crystal; symmetry; case; theory; calculated E_g^dir [eV]; observed
barium titanium tin oxide (Ba3Ti2SnO9); Amm2, orthorhombic; -; PBE0; 4.761; -
ordered Cd0.5Mg0.5S0.5Se0.5; P3m1, trigonal; -; HSE06@PBE; 2.327; -
anatase-type SnO2; I41/amd; -; PBE; 1.606; SnO2 (P42/mnm): band gap = 3.54 eV
cubic potassium niobium oxide; -; +0.75% shear strain between [001] and [110]; GW (G0W0@PBE); 3.166; -
ordered W0.25Mo0.75S3; Pm, monoclinic; -; HSE06@PBE; 1.877; -
ordered Cd0.5Hg0.25Zn0.25S; P3m1, trigonal; -; HSE06@PBE; 1.633; -
ordered Ga0.25Al0.75N; P3m1, trigonal; +0.8% uniaxial strain along [0001]; GW (G0W0@PBE); 4.744; Ga0.25Al0.75N (alloy, P63mc): band gap = 5.2 eV (film, doped, 295 K, photoluminescence)
InGa3Al2N6; Cm; -; HSE06@PBE; 2.966; -